DFT results

O4TaY (space group No. 36), under uniaxial strain of +3% in the [001] direction / PET-MAD-S 1.6+D3(BJ) (machine-learned potential) / V/N 13 Å^3/atom [measured: unstrained O4TaY (P2/c): volume 12.22 Å³/atom (diffraction)]
CdLa5S8 (space group No. 82) / GGA-PBEsol / bulk modulus B0 73 GPa
AsInSeZn (space group No. 160) / WC / V/N 25 Å^3/atom
Ca2Rh (space group No. 139) / r²SCAN (remark: doubtful) / mean magnitude of the group velocity on the Fermi surface 6.274 10⁵ m/s
Ge3SrTe4 (space group No. 6) / rVV10 / E_form -0.5 eV atom⁻¹
HfPtS6Sn (space group No. 162) / DFT-LDA (remark: doubtful: it includes the strain energy of another functional's geometry) / relative energy vs. P312 ordering -52.78 meV/atom
MgB4 (space group Pnma), -1.2% biaxial strain in the (100) plane / GGA-PBEsol / effective mass of electrons 0.45 m₀
Mg4PdPt2 (space group No. 166) / GGA-PBEsol / V/N 17 Å^3/atom